First-principles data

Formula  Symmetry  Method  Remark  Result  experiment
chrysoberyl (beryllium aluminate)  -  r2SCAN+rVV10  -  ρ 3.73 g/cm^3; decomposition energy ΔE_d (compound minus competing phases) -17 meV per atom; cohesive energy (E_coh) 6.53 eV per atom  density = 3.7 g/cm³
Ba8V7O22  C2/m  r2SCAN+U  -  mean atomic volume 15.0 Å^3/atom  Ba8V7O22 (R-3m): volume = 14.90 Å³/atom (diffraction)
Nb2Mn2Al  C2/m  GGA-PBEsol  the magnetic order is undecided  maximum atomic magnetic moment μ_max 1.13 μB; J_s 0.00 T; magnitude of the spin polarisation of the Fermi-level density of states 0.00 %; energy gain of the FM state over the most stable alternative spin configuration -4 meV per magnetic atom  -
Zr2NbMoN4  Pmn21, orthorhombic  r²SCAN  -  ρ 7.89 g/cm^3; cohesive energy (E_coh) 6.79 eV per atom; density of states at the Fermi level 0.224 per eV per atom  -